Computed values

Crystal, Symmetry, System, Theory, Remark, Result, measured
tetragonal CaTiO3, I4/mcm, +1.2% biaxial strain in the (001) plane, SevenNet-l3i5 (machine-learned potential), -, elastic strain energy 2.934 meV/atom; average in-plane stress (tensile positive) 3.371 GPa, -
beta-cristobalite SiO2, I-42d, -, SevenNet-l3i5 (machine-learned potential), -, volume per atom 15.7 A^3/atom, SiO2 (P3121): volume = 12.62 Å³/atom (diffraction)
LaCoCuSi2, I-4m2, -, DFT-r2SCAN, -, magnetic moment per atom 0.30 μB/atom, -
InSc2F9, Cmmm, -, HSE03, -, calculated direct band gap 7.983 eV, -
Li2ZnSnS4, I-4, -, MACE-MPA-0 (machine-learned potential), -, E_form -0.91 eV/atom, -
Ni2AlAs, Pmn21, -, DFT (LDA), -, volume per atom 12.6 A^3/atom, -
δ3-MoN, -, "+2.25% biaxial strain in the (0001) plane, other dimensions held", DFT (LDA), -, average DOS within approximately ±0.4 eV of the Fermi level 0.393 states/eV per atom; elastic strain energy 23.72 meV/atom; average in-plane stress (tensile positive) 16.52 GPa, -
CdSnSSe, P4/mmm, at 2 GPa, DFT-PBE, -, volume per atom 23.4 A^3/atom, -
HfRhGe, P-62m, at 2 GPa, DFT-PBEsol, -, volume per atom 15.8 A^3/atom, -
BaSrZnAs2, P3m1, -, DFT-PBE, doubtful, average DOS within approximately ±0.2 eV of the Fermi level 0.144 states/eV per atom, -
Hf2P3I3, Pm, +1.6% biaxial strain in the (001) plane, PBE+D3(BJ), -, a-axis length 5.884 Å; lattice parameter b 3.855 Å; length of lattice vector c 9.006 Å; density ρ 6.800 g/cc; ⟨d_NN⟩ 2.623 Å; shortest Hf nearest-neighbour distance 2.516 Å, -
2H-Ag, -, -1.5% biaxial strain in the (0001) plane, DFT-PBE, without LO-TO splitting, highest optical phonon frequency at Γ 156 cm^-1, -
ordered InGa0.5Al0.5O3, R3, -, SevenNet-l3i5 (machine-learned potential), -, shear modulus (VRH average) 77.76 GPa; VRH-averaged elastic modulus E 201.1 GPa; elastic stiffness c11 317.3 GPa; elastic stiffness c12 143.7 GPa; elastic stiffness c13 86.20 GPa; elastic stiffness c33 228.6 GPa, -
TaVCN, P31m, "+1.5% uniaxial strain along [11-20], other dimensions held", DFT-r2SCAN, -, ⟨d_NN⟩ 2.147 Å; shortest V nearest-neighbour distance 2.115 Å; maximum first-shell V–neighbour separation r_max 2.163 Å, -
Mg2TiSiO6, R3, -, DFT-PBEsol, -, lowest zone-center optical phonon frequency (negative if imaginary) 241.9 cm^-1; one-third of the trace of the high-frequency dielectric tensor 4.063; long-wavelength refractive index n_∞ averaged over polarisation directions 2.016; Δn (n_e − n_o) -0.192, -
β-SiC, -, -, DFT-PBE, -, E − E(R3m) 0.38 meV/atom, -
HfSnSe4, P-3m1, -, revTPSS, -, calculated VBM–CBM gap 0.31 eV, -
ordered Hf0.25Ti0.75Si, Pm, -1% biaxial strain in the (001) plane, MACE-MPA-0 (machine-learned potential), -, volume per atom 15.2 A^3/atom, -
15R-ZnS, R3m, -, DFT-r2SCAN, -, a-axis length 3.809 Å; length of lattice vector c 46.74 Å; density ρ 4.133 g/cc; ⟨d_NN⟩ 2.333 Å; shortest Zn–X distance (X any atom) 2.333 Å, "a = 3.82, c = 46.8 Å (15R, hexagonal axes); ZnS (phase not stated): density = 4.09 g/cm³ (298 K, CVD)"
Hg3AsSe4I, P63mc, at 3 GPa, DFT-PBEsol, -, volume change -9.790 %, -
Mg2PbP2, P-4m2, -, PET-MAD-S 1.6 (machine-learned potential), -, elastic stiffness c11 93.03 GPa; elastic stiffness c12 38.35 GPa; elastic stiffness c13 32.74 GPa; elastic stiffness c33 112.8 GPa; elastic stiffness c44 -1.43 GPa, -
Mg3CdZn2Se6, P3m1, -, DFT-PBEsol, -, hole effective mass (harmonic mean over directions) 0.440 m_0, -
Sn3CGe2, I-4m2, +3% uniaxial strain along [110], PET-OMAD-S (machine-learned potential), -, volume per atom 24.0 A^3/atom, -
Li6MgI8, Fm-3m, -, HSE06@PBE, -, calculated VBM–CBM gap 4.40 eV, -
hexagonal HgO, -, +0.75% biaxial strain in the (0001) plane, DFT (LDA), -, lowest zone-center optical phonon frequency (negative if imaginary) 37.17 cm^-1, -
C54-TiSi2, -, "+2.4% biaxial strain in the (001) plane, other dimensions held", PET-OMAD-S (machine-learned potential), -, elastic strain energy 14.38 meV/atom; average in-plane stress (tensile positive) 6.594 GPa, -
zinc-blende AlP, -, -, DFT-PBE, -, volume per atom 20.9 A^3/atom, -
SrMnCO2, Pmmm, -1% uniaxial strain along [100], DFT-PBE, -, average DOS within approximately ±0.4 eV of the Fermi level 0.332 states/eV per atom; max. atomic spin moment m_s 1.688 Bohr magnetons, -
Ge3HfSn2O9, P4mm, on the lattice of Ge3HfTi2O9, DFT-r2SCAN, -, calculated direct band gap 2.895 eV, -
HfSi3C4, P3m1, at 15 GPa, RPBE, -, calculated VBM–CBM gap 0.91 eV, -
orthorhombic perovskite BaTiO3, -, -, DFT (LDA), -, calculated VBM–CBM gap 2.23 eV, BaTiO3 (P4mm): band gap = 3.3 eV (n-type)
half-Heusler LiZnP, -, -, DFT-PBE, -, shear modulus (VRH average) 50.75 GPa; VRH-averaged elastic modulus E 120.6 GPa; elastic stiffness c11 126.0 GPa; elastic stiffness c12 33.74 GPa; elastic stiffness c44 54.09 GPa, -